Crystal & Symmetry & Method & Remark & Result & observed \\
\hline
triclinic YBi$_7$Ti$_6$O$_{24}$ & P1, no. 1 & r2SCAN & - & hole effective mass at 4° from the b axis 2.8 m_e; hole effective mass m$_h$* at 4° from [100] 18 m_e & - \\
spinel CuCr$_2$Se$_4$ & - & r2SCAN & - & modulus of rigidity (G) 31.1 GPa; Young's modulus (Y) 82.7 GPa; Poisson's ratio 0.33; D$_{calc}$ 5.75 g/cm3; bulk modulus of elasticity 80.2 GPa; A$_U$ 0.02 & density 5.818 g/cm³ (spinel, ceramic, X-ray density), bulk modulus 82 GPa (powder, 300 K, diamond-cell X-ray diffraction in helium) \\
monoclinic YGe$_2$ & Cm, no. 8 & r2SCAN & - & calculated electronic band gap 0.0 eV & YGe2 (phase not stated): band gap 0 eV (a metal, no gap) \\
hexagonal TaRu$_3$ & P6$_3$/mmc, no. 194 & r2SCAN & - & calculated E$_{gap}$ with SO coupling 0.00 eV & - \\
hexagonal PdIn$_6$Sb$_2$ & P-62m, no. 189 & r2SCAN+rVV10 & - & E$_{form}$ -0.1 eV atom⁻¹ & - \\
triclinic La$_6$CoPtIn$_2$ & P-1, no. 2 & r2SCAN & - & NN La–Co separation 2.56 Å; NN La–Pt separation 2.87 Å; NN La–In separation 3.33 Å & - \\
monoclinic K$_3$Tm$_2$YSe$_6$ & C2/m, no. 12 & r2SCAN+rVV10 & 4f levels left out & energy above the convex hull 1 meV/atom; D$_{calc}$ 5.04 g/cm3 & - \\
tetragonal SrNiGe$_2$Si & I4mm, no. 107 & r2SCAN & - & absorptive part ε$_2$ of the interband dielectric function averaged from 800 to 2500 nm 30 & - \\
triclinic C$_{30}$H$_{30}$N$_2$O$_{16}$Y$_2$ & P-1, no. 2 & r2SCAN+rVV10 & - & C 2p orbital occupancy per atom 2.6; occupied C 2p band center relative to the valence band maximum -4.47 eV; O 2p orbital occupancy per atom 4.7; occupied O 2p band center relative to the valence band maximum -2.81 eV & - \\
tetragonal MgPd$_4$Au$_3$ & I4/mmm, no. 139 & r2SCAN & - & CIE L* 80; CIE a* 2; b* 3; C* 4 & - \\
rhombohedral Ni$_2$IrPdAl$_4$ & R-3m, no. 166 & r2SCAN & - & Ni 3d orbital occupancy per atom 9.0; mean energy of the filled nickel 3d states measured from the Fermi level -2.21 eV; Ir 5d orbital occupancy per atom 8.3; mean energy of the filled iridium 5d states measured from the Fermi level -3.75 eV; Pd 4d orbital occupancy per atom 9.4; mean energy of the filled palladium 4d states measured from the Fermi level -4.48 eV & - \\
monoclinic MgMn$_3$TiO$_8$ & Cm, no. 8 & r2SCAN+U shifted to the HSE06 gap & - & long-wavelength refractive index 2.17; high-frequency dielectric constant 4.70; index of refraction at 589 nm 2.28; Δn (long-wavelength limit) 0.200; birefringence value (Δn) at λ = 589 nm 0.213; optical absorption edge at 1 μm⁻¹ (direct transitions only) 2.69 eV & - \\
RbPbPS4 & Pnma & r2SCAN+rVV10 shifted to the HSE06 gap & - & long-wavelength refractive index 2.31; high-frequency dielectric constant 5.35; index of refraction at 589 nm 2.43; Δn (long-wavelength limit) 0.089; birefringence value (Δn) at λ = 589 nm 0.126; Abbe number V$_d$ 14 & - \\
Cs2NaFe(CN)6 & P21/c & r2SCAN & - & E$_{form}$ -0.2 eV atom⁻¹ & - \\
orthorhombic V$_{12}$FeGa$_3$ & Pmmm, no. 47 & r2SCAN & - & D$_{calc}$ 6.90 g/cm3 & - \\
trigonal FeNiGa & P3m1, no. 156 & r2SCAN & - & DOS(E$_F$) 0.49 per eV per atom & - \\